GGA-PBEsol run on CsScS2 (space group P63/mmc) (remark: without LO-TO splitting) finished: highest Γ-point phonon frequency = 357 cm⁻¹
PET-OMat-S (machine-learned potential) run on Rh₂B₃ (space group P6₃/mmc) finished: polycrystalline shear modulus in the Voigt-Reuss-Hill approximation = 77.37 GPa, Young's modulus (Voigt–Reuss–Hill average) = 210.6 GPa, C11 = 286.8 GPa, C12 = 206.6 GPa, C13 = 200.9 GPa, C33 = 579.5 GPa
r²SCAN run on TiCr2 (space group Fd-3m), -3% biaxial strain in the (001) plane finished: lowest optical phonon frequency at Γ (imaginary shown as negative) = 231.5 cm⁻¹
GGA-PBEsol run on Ba₂Sc₂P₂C (space group I4/mmm) finished: bulk modulus B_0 = 49 GPa
r2SCAN+rVV10 run on LaNi₂B₂C (space group I4/mmm) finished: average volume per atom = 11.5 Å³/atom
HSE run on Ag₄SnBi (space group F4̄3m) finished: enthalpy of formation = 0.07 eV/atom
PBEsol+DMFT run on K₂MnCl₄Br₂ (space group I4/mmm), +2.4% (001) biaxial strain, out-of-plane dimension fixed finished: largest long-lived d-shell local moment in the paramagnetic state = 3.304 Bohr magnetons, largest instantaneous d-electron local moment = 3.512 Bohr magnetons
r²SCAN run on Ni₆Ge₂Si (space group P6̄2m) (remark: doubtful: it includes the strain energy of another functional's geometry) finished: enthalpy of formation = -0.38 eV/atom
PET-OMat-S (machine-learned potential) run on rutile (TiO₂), at 2.5 GPa finished: average volume per atom = 10.6 Å³/atom; vs experimental value: TiO2 (P42/mnm) at ambient pressure: volume 10.41 Å³/atom (diffraction)
HSE12 run on ScPtRhIn (space group F4̄3m) finished: average volume per atom = 16.8 Å³/atom
r²SCAN run on InAl₄Sb₂P₃ (space group Cm) finished: frequency of the highest optical mode at Γ in the computed cell = 428.0 cm⁻¹, formation energy referenced to the Cm phases of InAl₄Sb₅ and InAl₄P₅ = 50.94 meV atom⁻¹
r²SCAN run on LiHf₄InC₂ (space group P6̄m2) finished: bulk resistivity at room temperature = 28.0 uOhm cm
r²SCAN run on Nb₂Ti₂CN₃ (space group Pm) finished: mean distance between the titanium site and the 6 closest atoms = 2.190 Å
GGA-PBEsol run on ScPt2Al3 (space group P6/mmm) (remark: without LO-TO splitting) finished: highest Γ-point phonon frequency = 522 cm⁻¹
MACE-MPA-0 (machine-learned potential) run on Hf3PtAl3Si2 (space group P-62m) finished: lowest optical phonon frequency at Γ (imaginary shown as negative) = 83.21 cm⁻¹
r²SCAN run on Ba3SnO (space group Imma) (remark: without LO-TO splitting) finished: highest Γ-point phonon frequency = 290 cm⁻¹
GFN1-xTB (tight binding) run on Cu₂ZnBr₄ (space group P4̄2m) (remark: without LO-TO splitting) finished: highest Γ-point phonon frequency = 189 cm⁻¹
vdW-DF2 run on Zr₂HfTi₃O₂ (space group Imm2) finished: average volume per atom = 16.4 Å³/atom
GGA-PBEsol run on ZnCdSe₂ (space group P4̄m2) finished: enthalpy of formation = -0.60 eV/atom
r²SCAN run on Mn₂P (space group P4/nmm), constrained to the Mn₂As lattice (remark: without LO-TO splitting) finished: highest Γ-point phonon frequency = 263 cm⁻¹
OFR2 run on ZrTiSe₂Te₂ (space group P3m1) (remark: doubtful: it includes the strain energy of another functional's geometry) finished: enthalpy of formation = -1.10 eV/atom
PET-OMat-S (machine-learned potential) run on Mg₃Sc₄Ta (space group P4/mmm) finished: bulk modulus B_0 = 54 GPa
LDA run on CaF₂ (space group P4₂/mnm) finished: average volume per atom = 14.9 Å³/atom; vs experimental value: CaF2 (Fm-3m): volume 13.50 Å³/atom (100 K, diffraction)
WC run on Mg₅ZnO₆ (space group R32), -1% isotropic strain within the (0001) plane finished: calculated electronic band gap = 2.74 eV